Crystal; Space group; System; observed; Theory; Remark; Result
CaHfV2O8(100) slab; I-4m2; 7.0 Å film; -; PBEsol+U; -; ionization potential 7.3 eV
Zn6Se5Te; Cm; neutral Zn vacancy (site 5 of 6), 36-atom cell, from the pure elements; -; PET-OMat-S (machine-learned potential); -; ΔEf 2.7 eV
HfNbIn; I4mm; neutral Hf-on-In antisite, 27-atom cell; -; r2SCAN+D3(BJ); -; density of states N(E) averaged over approximately EF ± 0.4 eV 0.877 states/eV per atom
monoclinic silver carbonate; -; Mg_Ag center, 1 in 12; undoped Ag2CO3 (monoclinic, P21/m): band gap = 2.5 eV; PBEsol+D3; -; "calculated largest energy gap near the Fermi level 0.437 eV; calculated electronic gap between occupied and empty levels 0.000 eV"
LaYTa2O8; C2; -; -; HSE06@PBE; -; "calculated largest energy gap near the Fermi level 5.941 eV; calculated electronic gap between occupied and empty levels 5.941 eV"
BaSrTl2I6; R3; -; -; r²SCAN; -; compression modulus 15 GPa
In7GaTe4Se4; Pm; Bi_Te center (site 1 of 4), 1 in 8; -; rVV10; doubtful: the moment doesn't fit the electron count, so bands are partly filled on this k-mesh; "net magnetic moment of the simulation cell (spin only) 0.551 μB; largest atomic spin magnetic moment 0.142 μB"
MgZnO2(100) slab; Pmma; 6.4 Å film; MgZnO2 (alloy, P63mc): band gap = 4.5 eV (film); vdW-DF2; -; calculated lowest direct bandgap 2.249 eV
MgZrCo4; F-43m; Sn substituting for Mg, 1 in 4; -; SCAN+rVV10; doubtful: it includes the strain energy of another functional's geometry; substitution energy -0.2 eV
Mg2AuAg; Fm-3m; -; -; r²SCAN; -; formation energy -0.4 eV per atom
ZrTiCu2Si4; P4mm; V_Ti^× center, 32-atom cell; -; r2SCAN+SOC; -; density of states N(E) averaged over approximately EF ± 0.4 eV 0.393 states/eV per atom
Ba2Ag2SeTeF2; P4mm; Sb_Te center, 1 in 4; -; r²SCAN; -; "lattice parameter a 4.438 Å; unit cell dimension c 9.677 Å; doped-site bond distance d_avg, averaged over the 4 nearest neighbours 2.775 Å; change in average atomic volume 0.153 %"
La8As3Se5; R-3m; I_Se center (site 1 of 3), 1 in 10; -; vdW-DF3-opt1; doubtful: it includes the strain energy of another functional's geometry; substitution energy 1.6 eV
manganese selenide; I-4m2; Al_Mn center, 1 in 16; -; HSE; doubtful: it includes the strain energy of another functional's geometry; substitution energy 1.8 eV
SnGe10Si; P3m1; neutral Si-on-Sn antisite, 48-atom cell, from the pure elements; -; PET-OMAD-S (machine-learned potential); -; ΔEf -0.2 eV
paramelaconite (Cu4O3); -; Ge_O center (site 2 of 2), 8.33% Ge; -; r2SCAN+D3(BJ); -; "density of states N(E) averaged over approximately EF ± 0.4 eV 0.199 states/eV per atom; electron spin polarization in an energy window around EF -31.93 %; net magnetic moment of the simulation cell (spin only) 5.966 μB; largest atomic spin magnetic moment 0.621 μB"